crystal  symmetry  system  theory  remark  result  experimental value
delafossite YCuO$_{2}$  R$\bar{3}$m  ε$_{biax}$ = -1% in the (11$\bar{2}$0) plane  HSE  -  calculated smallest direct gap 3.996 eV; energy difference ΔE with respect to the unstrained lattice 2.599 meV/atom; mean in-plane stress (negative in compression) -2.728 GPa  -
monoclinic MgV$_{2}$O$_{6}$ (magnesium metavanadate)  C2/m  -2.4% uniaxial deformation along [100]  mTASK  doubtful: a label or description may not fit the structure that was computed  calculated smallest direct gap 3.679 eV  -
NaK3ZrSe4  P-43m  on the lattice of NaAg3ZrSe4  HSE  -  calculated smallest direct gap 2.523 eV  -
KRbSe  F-43m  -  DD-RSH-CAM  -  calculated smallest direct gap 4.160 eV  -
orthorhombic B$_{4}$P$_{3}$Sb  Amm2  -  PBE0  -  calculated smallest direct gap 1.976 eV  -
cubic Sr$_{6}$ZrO$_{8}$  Fm$\bar{3}$m  4 GPa  SCAN+rVV10  -  calculated smallest direct gap 4.349 eV  -
trigonal Hf$_{2}$TiS$_{4}$Se$_{2}$  P3m1  with the lattice vectors of Hf$_{2}$SnS$_{4}$Se$_{2}$  HISS  -  calculated smallest direct gap 1.508 eV  -
MgTa2O6  C2/m  -  HISS+SOC  -  calculated smallest direct gap 7.049 eV  MgTa2O6 (P42/mnm): band gap 4.28 eV (absorption edge in optical transmission)
monoclinic Fr$_{2}$Ga$_{2}$Sb$_{2}$O  C2/m  -  r2SCANh  -  calculated smallest direct gap 1.119 eV  -
tetragonal Sr$_{4}$PBiO  I4mm  -  HSE  -  calculated smallest direct gap 1.747 eV  -
Sr2AuAs  Fm-3m  -  rSCAN  -  calculated smallest direct gap 1.070 eV  -
monoclinic MgZn$_{2}$CdS$_{2}$Se$_{2}$  Pm  -  HSE  -  calculated smallest direct gap 2.607 eV  -
orthorhombic CdS (cadmium sulphide)  Pmmn  -  HSE  -  calculated smallest direct gap 2.215 eV  CdS (wurtzite, P63mc): band gap 2.41 eV (300 K)
2H delafossite AuAlO$_{2}$  -  -  LDA  -  calculated smallest direct gap 1.772 eV  -
orthorhombic SrYAuSTe$_{2}$  Cmcm  with the lattice vectors of SrLaAuSTe$_{2}$  MS2  -  calculated smallest direct gap 1.067 eV  -
rhombohedral Te$_{2}$Se  R3m  ε$_{biax}$ = +1.2% in the (0001) plane  rev-vdW-DF2  -  calculated smallest direct gap 0.581 eV  -